Simulation summary

Pt1 S6 Sn1 Ta1 (space group P3m1, no. 156), 3 GPa | rev-vdW-DF2 | volume 19.1 Å³/atom
Li4YNbO6 (space group C2) | PBE | volume 10.5 Å³/atom
ordered Al₀.₂Ga₀.₈ (space group P4/nbm, no. 125) | PBEsol | volume 18.3 Å³/atom
C2 Ge1 Ti4 Zn1 (space group P-6m2, no. 187) | PET-OMat-S (machine-learned potential) | volume 13.7 Å³/atom
C1 N1 Ta1 W1 (space group Pmm2, no. 25) | PBEsol | volume 10.5 Å³/atom
Nb3 Sn2 V3 (space group R32, no. 155), (0001)-plane biaxial strain: +0.8% | LDA | volume 16.3 Å³/atom
ordered Bi₂Se₀.₅S₀.₅ (space group P-3m1, no. 164) | r²SCAN+rVV10 | volume 30.0 Å³/atom
Ga3InN4 (space group P-43m) | PBEsol | volume 12.3 Å³/atom
C15 CaPt₂ (space group Fd-3m, no. 227) | PBE | volume 19.1 Å³/atom
ZnPbO3 (space group C2/m) | PBE+D3(BJ) | volume 13.9 Å³/atom
Te3 Ti2 (space group P-31c, no. 163) | PBEsol | volume 23.8 Å³/atom
zinc-blende TaN (space group F-43m) | PBE | volume 13.3 Å³/atom [observed: TaN (P6/mmm): volume = 11.31 Å³/atom (diffraction)]
15R-SiC, (0001)-plane biaxial strain: +1% | GFN1-xTB (tight binding) | volume 11.5 Å³/atom [observed: unstrained SiC (P3m1): volume = 10.34 Å³/atom (diffraction)]
Cs1 F3 Sn1 (space group Pm-3m, no. 221) | PET-MAD-S 1.6+D3(BJ) (machine-learned potential) | volume 20.9 Å³/atom [observed: Cs1 F3 Sn1 (P21/c): volume = 22.72 Å³/atom (296 K, diffraction)]
Pb1 Si5 Sn2 (space group Cmm2, no. 35), (001)-plane biaxial strain: -2% | GFN1-xTB (tight binding) (remark: doubtful: it relaxed to a cell whose proportions differ from the given one's by over 8%) | volume 25.2 Å³/atom
NbI4 (space group P4/mcc) | MACE-MPA-0 (machine-learned potential) (remark: doubtful: it relaxed to a cell whose proportions differ from the given one's by over 8%) | volume 41.1 Å³/atom
Cr₂AlB₂ MAB phase, (100)-plane biaxial strain: -0.5% | PBEsol | volume 9.2 Å³/atom
18R-ZnS (space group R3m, no. 160) | PBE | volume 20.2 Å³/atom [observed: ZnS (8-layer polytype, P63mc): volume = 19.71 Å³/atom (diffraction)]
In4 S2 Se1 Te1 (space group P3m1, no. 156) | PBE+D3 | volume 30.1 Å³/atom
Co1 Ir1 Ni2 Si8 (space group R3m, no. 160), 6 GPa | GFN1-xTB (tight binding) | volume 14.3 Å³/atom
rock-salt BaS, 0.5 GPa | PBE | volume 33.0 Å³/atom [observed: BaS (Fm-3m) at ambient pressure: volume = 32.58 Å³/atom (diffraction)]
L11 NiCu (space group R-3m) | WC | volume 10.8 Å³/atom
Sn2SSe3 (space group P3m1), +1% biaxial strain in the (0001) plane | LDA | volume 23.8 Å³/atom
ordered Mo₀.₂₅W₀.₇₅S₂ (space group Imm2, no. 44), (001)-plane biaxial strain: +1.6% | MACE-MPA-0+D3(BJ) (machine-learned potential) | volume 18.4 Å³/atom